Calculations on trigonal PrAlSi2 in P-3m1, No. 164 with DFT-r2SCAN yield a DOS(EF) of 0.26 per eV per atom.
With r2SCAN+rVV10, we obtain for monoclinic C10H22Cl2CuN2 in C2, No. 5 a N 2p electron count per atom (filled states) of 3.2, a barycentre of the filled part of the N 2p band referenced to the valence band edge Ev of -5.30 eV, a H 1s electron count per atom (filled states) of 0.7, a barycentre of the filled part of the H 1s band referenced to the valence band edge Ev of -5.41 eV, a Cu 3d electron count per atom (filled states) of 9.4 and a barycentre of the filled part of the Cu 3d band referenced to the valence band edge Ev of -2.41 eV.
With DFT-r2SCAN, we obtain for monoclinic IrPtGe2 in P2_1/m, No. 11 an Ir 5d electron count per atom (filled states) of 8.1, a barycentre of the filled part of the Ir 5d band referenced to the Fermi energy of -3.29 eV, a Pt 5d electron count per atom (filled states) of 8.9, a barycentre of the filled part of the Pt 5d band referenced to the Fermi energy of -4.16 eV, a Ge 4s electron count per atom (filled states) of 1.4 and a barycentre of the filled part of the Ge 4s band referenced to the Fermi energy of -9.49 eV.
With DFT-r2SCAN, we obtain for trigonal TaV3C2As2 in P3m1, No. 156 an absorptive part of the interband relative permittivity at 0.5 eV of 38, an absorptive part of the interband relative permittivity at 0.75 eV of 49, an absorptive part of the interband relative permittivity at 1 eV of 47, an absorptive part of the interband relative permittivity at 1.25 eV of 34, an absorptive part of the interband relative permittivity at 1.5 eV of 29 and an absorptive part of the interband relative permittivity at 2 eV of 20.
Calculations on monoclinic NiFeSi2O6 in C2/c, No. 15 with DFT-HSE06 yield a theoretical band gap Eg of 3.86 eV.
With r2SCAN+U, we obtain for cubic Cs4CaNp3O12 in Im-3m, No. 229 a dNN(Np–O) of 1.93 angstrom, a dNN(Ca–O) of 2.46 angstrom and a dNN(Cs–O) of 3.10 angstrom.
With DFT-r2SCAN, we obtain for tetragonal TaCrP in P4/nmm, No. 129 a mean atomic volume of 13.5 Å^3/atom.
With DFT-r2SCAN, we obtain for CsTlZnF6 in Imma a convex hull distance ΔE_hull of 4 meV/atom, a cohesive energy Ec of 3.52 eV per atom, a ρ_calc of 5.31 g/cm^3 and a formation energy with SOC of -2.451 eV per atom.
With DFT-r2SCAN, we obtain for orthorhombic NbCoAs in Pnma, No. 62 an EFG Vzz (Nb) of -3.74 ×10²¹ V/m², a η of the EFG at Nb of 0.99, a magnitude of the Nb quadrupole coupling constant of 28.9 MHz, a highest zero-field quadrupole resonance frequency of the Nb nuclei of 4.42 MHz, an EFG Vzz (Co) of 1.42 ×10²¹ V/m² and a η of the EFG at Co of 0.56.
With r2SCAN+rVV10 shifted to the HSE06 gap, we obtain for TlSnS3 in P-1 a refractive index n (λ → ∞) of 2.63, an electronic part of the relative permittivity (εel) of 6.94, a refractive index at 589 nm of 2.90, a long-wavelength birefringence of 0.326, a Δn at 589 nm of 0.449 and a direct-transition absorption onset at α = 1 × 10⁴ cm⁻¹ of 2.35 eV.
With DFT-r2SCAN, we obtain for hexagonal YCo4Al in P-6m2, No. 187 a saturation magnetization of 0.74 T and a spin polarisation at the Fermi level of -42 %. When YCo4Al (alloy, P6/mmm) is measured, the saturation moment per atom is 0.7 μB (4 K, magnetisation to 9 T).
Calculations on cubic TlAg3HfTe4 in P-43m, No. 215 with r2SCAN+rVV10 yield a mean atomic volume of 34.4 Å^3/atom.
Calculations on orthorhombic Cs2PdBi2 in Cmcm, No. 63 with r2SCAN+rVV10 yield an electron effective mass m* of 0.28 m_e.
With DFT-HSE06, we obtain for triclinic C8H21Cl2NOPdS2 in P-1, No. 2 a theoretical band gap Eg of 3.97 eV.
Calculations on tetragonal Mg4AgIn5 in P4/mmm, No. 123 with DFT-r2SCAN yield an average volume of magnesium atoms by Bader partitioning of 8.2 Å^3, an average volume of silver atoms by Bader partitioning of 20.4 Å^3 and an average volume of indium atoms by Bader partitioning of 33.6 Å^3.
With DFT-HSE06, we obtain for tetragonal BiOS in I4/mmm, No. 139 a theoretical band gap Eg of 1.09 eV.